Calculated properties

* GaCu2Zr [No. 225], -2.25% uniaxial strain along [111], other dimensions held: HISS+SOC calculated bandgap 0.00 eV
* Sr4Po3S [No. 221]: HSE calculated bandgap 2.45 eV
* Sn3Mg4GeSb8 [No. 1]: DFT-LDA (remark: doubtful: it includes the strain energy of another functional's geometry) formation energy -0.06 eV/atom
* PdIrGe4 [No. 123]: MACE-MPA-0 (machine-learned potential) lowest Γ-point phonon frequency excluding acoustic modes (imaginary reported as negative) 71.20 cm-1
* SnSi4O9 [No. 5]: mTASK calculated min. direct gap 5.016 eV
* 3R-niobium diselenide, -1.5% uniaxial strain along [11-20]: PBEsol+DMFT highest long-lived on-site d-electron moment in the paramagnetic (PM) phase 0.265 μ_B, largest instantaneous d-shell moment m_inst 1.713 μ_B, QP mass enhancement 1.186
* CoGeSTe [No. 8], on the lattice of SnGeSTe: GGA-PBEsol magnetic moment 0.20 μ_B/atom
* ZnPdY2O6 [No. 148]: MACE-MPA-0 (machine-learned potential) volume 12.3 Å^3/atom
* ScSbO4 [No. 88]: GGA-PBEsol calculated bandgap 2.44 eV
* Ti3Ni2Ga [P4/mmm]: r²SCAN volume 14.1 Å^3/atom
* Cd5SSe3Te [No. 160], -1.2% uniaxial strain along [11-20]: PBE0+SOC calculated min. direct gap 1.100 eV, strain energy per atom 0.630 meV per atom, axial stress under uniaxial loading (tensile positive) -0.575 GPa
* Zn2SeTe [No. 122]: r²SCAN lowest Γ-point phonon frequency excluding acoustic modes (imaginary reported as negative) 63.87 cm-1, lattice thermal conductivity at 300 K, averaged over x, y and z 11.12 W m-1 K-1, basal-plane (⊥ c) lattice thermal conductivity at T = 300 K 11.09 W m-1 K-1, κph ∥ c at 300 K 11.19 W m-1 K-1, isotropic average of the lattice thermal conductivity tensor at 300 K in the absence of isotopic disorder 11.58 W m-1 K-1
* RhCuMnHf [No. 216], on the lattice of HfMnIrRh: mBEEF D(E) averaged from about 0.2 eV below to about 0.2 eV above EF 0.637 states/eV per atom, mean Fermi speed 4.686 10⁵ m/s, spin polarization ratio near the Fermi energy -3.33 %, largest atomic spin magnetic moment 4.120 μ_B
* Sn4Te2S3Se3 [No. 156]: HSE06+D3(BJ) calculated bandgap 0.73 eV
* AuAsO2 [No. 11], -1.6% biaxial strain in the (001) plane: r²SCAN strain energy per atom 1.460 meV per atom, mean in-plane normal stress in the tension-positive convention -0.953 GPa
* B-type yttrium oxide, +0.75% uniaxial strain along [100]: HSE volume 13.7 Å^3/atom; vs measured: unstrained Y2O3 (Ia-3): volume 14.87 Å³/atom (diffraction)